First-principles data

* FeSi-type ruthenium monosilicide (P213): r2SCAN calculated electronic band gap 0.29 eV [measured: band gap 0.31 eV (activated resistivity)]
* CrRh (P4/mmm): MS-PBEl calculated electronic band gap 0.00 eV